| Crystal | Symmetry | Theory | Result | measured |
|---|---|---|---|---|
| PbCl2-type BaI2 | - | r²SCAN+rVV10 | formation energy from the elements -2.10 eV per atom | formation enthalpy -602 kJ/mol (298 K) |
| alpha-VO(SO4) | - | r²SCAN+U+rVV10 | formation energy from the elements -1.90 eV per atom | VO(SO4) (phase not stated): formation enthalpy -1309 kJ/mol (298 K) |
| ScCrB3 | Cmcm, no. 63 | DFT-r2SCAN | modulus of elasticity in shear 194 GPa; elastic modulus (E) 429 GPa | - |
| LiCl | P4_2/mnm, no. 136 | DFT-r2SCAN | mean atomic volume 21.3 Å3/atom | LiCl (Fm-3m): volume 17.00 Å³/atom (diffraction) |